DFT results

compound & symmetry & system & functional & result & experimental value \\
\hline
trigonal GdLa$_{3}$O$_{6}$ & P3m1, #156 & - & DFT-LDA & enthalpy of formation -3.8 eV/atom & - \\
CaCu5-type LaCo5 & P6/mmm & -0.5% uniaxial strain along [1-100] & DFT (PBEsol) & atomic volume 14 Å³ per atom & unstrained LaCo5 (P6/mmm): volume = 14.96 Å³/atom (diffraction) \\
monoclinic Ni$_{2}$PtFe & P2/m, #10 & - & DFT (PBE) & density of states N(E) averaged over approximately E$_{F}$ ± 0.2 eV 1.090 states/eV per atom; mean Fermi speed 2.746 10⁵ m/s; spin polarization P close to the Fermi level -67.07 %; maximum site-projected spin moment 2.877 Bohr magnetons & - \\
cubic Ti$_{2}$PbSrO$_{6}$ & Fm$\bar{3}$m, #225 & - & DFT (PBE) & polycrystalline Poisson's ratio ν (Hill average) 0.259; longitudinal acoustic velocity (polycrystalline average) 6.831 km s⁻¹; transverse elastic wave velocity in the polycrystal 3.896 km s⁻¹; Debye temperature from elastic constants 557.2 K & - \\
orthorhombic Li$_{5}$PS$_{4}$Cl$_{2}$ & Amm2, #38 & -0.5% equibiaxial strain in (001) & DFT (PBEsol) & harmonic mean of the directional hole effective masses 1.312 m₀; E$_{strained}$ − E$_{unstrained}$ 0.227 meV per atom; mean in-plane stress (negative in compression) -0.343 GPa & - \\
Hf2CN & R-3m & - & DFT-LDA & atomic volume 12 Å³ per atom & - \\
tetragonal SnZnO$_{2}$ & P4/nmm, #129 & - & vdW-DF-cx & atomic volume 14 Å³ per atom & - \\
TaSiC2 & P3m1 & - & PET-MAD-S 1.6 (machine-learned potential) & Voigt–Reuss–Hill shear modulus 112.0 GPa; Young's modulus (Voigt–Reuss–Hill average) 285.1 GPa; c$_{11}$ 368.4 GPa; c$_{12}$ 90.49 GPa; c$_{13}$ 137.9 GPa; c$_{33}$ 422.1 GPa & - \\
rhombohedral SnMg$_{2}$GeO$_{6}$ & R3, #146 & - & DFT (PBE) & calculated minimum direct energy gap 2.737 eV & - \\
RbCaF3 & Pm-3m & - & DFT (PBEsol) & atomic volume 18 Å³ per atom & volume = 17.56 Å³/atom (diffraction) \\
rhombohedral KSbO$_{3}$ & R$\bar{3}$, #148 & - & r2SCAN meta-GGA & atomic volume 15 Å³ per atom & volume = 15.11 Å³/atom (diffraction) \\
orthorhombic GaFeSr$_{2}$O$_{5}$ & Fmmm, #69 & - & r2SCAN meta-GGA & net spin moment 0.0 μ_B/atom & - \\